Calculated properties

1. tetragonal Al2AsBi(110) surface (space group I-42d, No. 122), 4.3 Å thick film: HSE12+SOC calculated smallest direct gap 2.278 eV
2. hexagonal KScO2(11-20) surface (space group P63/mmc, No. 194), 4.8 Å thick film: SG4 calculated smallest direct gap 2.106 eV
3. BaLaNO (space group R3m): HSE calculated smallest direct gap 1.930 eV, hole mass (harmonic mean over directions) 1.091 m_e
4. tetragonal Rb2TeO2F4(101) surface (space group I4/m, No. 87), 15.3 Å thick film: r²SCAN calculated smallest direct gap 4.122 eV
5. orthorhombic BaCa3Ge2 (space group Pmc21, No. 26): HSE calculated smallest direct gap 0.688 eV
6. orthorhombic CsKC2(010) surface (space group Pnma, No. 62), 11.7 Å thick film: HISS calculated smallest direct gap 3.870 eV
7. orthorhombic Cu2SiSeTe2 (space group Cmc21, No. 36): r²SCAN calculated smallest direct gap 0.672 eV
8. rhombohedral Hg3Zn2Te5(11-20) surface (space group R3m, No. 160), 9.0 Å thick film: r²SCAN+D4 calculated smallest direct gap 1.318 eV
9. trigonal SrPtTeO6(11-20) surface (space group P312, No. 149), 5.2 Å thick film: r²SCAN calculated smallest direct gap 0.214 eV
10. orthorhombic Sc2Ga3AlN6 (space group Cmmm, No. 65): sX-LDA calculated smallest direct gap 1.921 eV
11. tetragonal Cs2PdH4(100) surface (space group P42/mnm, No. 136), 9.2 Å thick film: WC calculated smallest direct gap 3.209 eV
12. MgZn2S3 (space group Imm2), (010) surface, 11.6 Å film: GGA-PBEsol calculated smallest direct gap 2.611 eV
13. orthorhombic Cu2GeS3(100) surface (space group Cmc21, No. 36), 11.0 Å thick film: HISS calculated smallest direct gap 2.497 eV; vs measured: bulk Cu2GeS3 (Cc): band gap = 1.65 eV (powder, 295 K, quantum-efficiency edge)
14. monoclinic YSeO3F(010) surface (space group P21/m, No. 11), 10.5 Å thick film: r²SCAN calculated smallest direct gap 4.272 eV
15. monoclinic BiSO3F(100) surface (space group P21/m, No. 11), 9.1 Å thick film: HSE calculated smallest direct gap 4.990 eV
16. Sr2HfS4 (space group Pbam), (100) surface, 10.9 Å film: optPBE-vdW calculated smallest direct gap 1.275 eV